Computed values

Within r2SCAN+rVV10, against HSE06's band edges, the Ge_{Se} defect in ordered Mg0.5Zn0.5Se (P-4m2, tetragonal) is found to have a donor energy level below the bottom of the conduction band of 1.92 eV, an acceptor ionisation energy (EA − EV) of 1.66 eV and a trap depth of the deepest defect level, relative to the nearest band edge of 1.28 eV.

Within HSE, γ-MgAgSb is found to have a calculated Eg of 0.00 eV. In the lab, MgAgSb (I-4c2) shows a band gap of 0.16 eV (estimate from experiment).

Within r²SCAN, Ca16VSi7O32 (P1) is found to have a bulk modulus B of 108 GPa.

ordered Sn0.5Ge0.5O2 (Cmmm, orthorhombic) was studied in r2SCAN for the defects, against the other code's G0W0 band edges, where its p-type Fermi-level pinning energy relative to the G₀W₀ valence band maximum equals 1.35 eV and its n-type Fermi-level limit below the G₀W₀ conduction band edge equals -1.75 eV.

Ti4GaC2 (R-3m) was studied in r²SCAN, where its bulk modulus B equals 141 GPa.

ZnGaAlO4 (Imma, orthorhombic) was studied in HSE (remark: or more), where its minimum same-k energy spacing from the lowest conduction band to the next near the conduction band minimum in HSE06 equals 3 eV.

PtSe (P42/mmc, tetragonal) was studied in r²SCAN, where its shear modulus μ equals 25 GPa and its elastic modulus (E) equals 71 GPa.

Y2ZnS4 (Fd-3m, cubic) was studied in r²SCAN, where its density equals 3.73 g/cm^3, its decomposition energy (negative if stable) equals 58 meV atom⁻¹ and its cohesive energy per atom equals 5.01 eV per atom.

Within r²SCAN, the (12-1) surface of Zn8Ge4Si4P15N (P1) is found to have a surface energy γ of 0.94 J/m2.

ZnGa2GeN4 (I-42m) was studied in HSE, where its Nv*K* (electrons, HSE06) equals 1, its effective mass m* of electrons along the axis of smallest mass from the HSE06 hybrid functional equals 0.20 m0, its maximum eigenvalue of the electron effective mass tensor at the HSE06 level equals 0.21 m0, its minimum same-k energy spacing from the lowest conduction band to the next near the conduction band minimum in HSE06 equals 1.38 eV, its assured Fermi surface complexity factor for electrons from HSE06 equals 1 and its assured DOS mass md* for electrons from HSE06 equals 0.20 m0.

Within r²SCAN, Zr7NbO16 (P1, triclinic) (remark: the magnetic order is undecided) is found to have a magnetic moment of 0.04 μB per atom.

RbSr(CO3)F (P-6m2, hexagonal) was studied in an estimate of Ce³⁺'s light (r2SCAN+U ΔSCF and a learned potential's force constants), where its estimated Stokes shift for trivalent cerium equals 0.13 eV and its estimated FWHM of each of the two Ce³⁺ emission bands at room temperature equals 151 meV.